DFT results

* Cd5HgS6 in Cm, +0.5% biaxial strain in the (001) plane: Stillinger-Weber (force field) volume 25.1 Å³/atom
* Br1 Cd1 I2 K1 in No. 123: SevenNet-0 (machine-learned potential) volume 39.8 Å³/atom
* rock-salt lanthanum monosulfide in No. 225: PBEsol volume 24.4 Å³/atom; vs experiment: volume = 25.08 Å³/atom (diffraction)
* Mg4 O7 Zn3 in No. 8, +1.5% [001] uniaxial strain: rigid-ion Morse (force field) volume 9.4 Å³/atom
* Al1 As1 B1 Bi1 in No. 160: PET-OMat-S (machine-learned potential) volume 22.6 Å³/atom
* Ga1 In1 O6 Y2 in No. 187, +2% equibiaxial strain in (0001): PBEsol volume 13.4 Å³/atom
* zinc-blende ZnS: r2SCAN volume 19.6 Å³/atom; vs experiment: volume = 20.51 Å³/atom (diffraction)
* WTiO4 in Pmmm, -1.5% biaxial strain in the (100) plane: vdW-DF2 volume 11.5 Å³/atom
* Al1 Ga1 O3 in No. 155, +1.5% equibiaxial strain in (0001): PBEsol volume 9.3 Å³/atom
* cesium hafnium iodide in No. 225, +2% equibiaxial strain in (110): PBE volume 50.1 Å³/atom; vs experiment: unstrained Cs2HfI6 (Fm-3m): volume = 43.46 Å³/atom (diffraction)
* MnTe in I-4m2, at 1.5 GPa: PBEsol volume 28.3 Å³/atom; vs experiment: MnTe (P63/mmc) at ambient pressure: volume = 25.25 Å³/atom (diffraction)
* NbOsO4 in Cmmm, -1% uniaxial strain along [100]: PBE volume 11.4 Å³/atom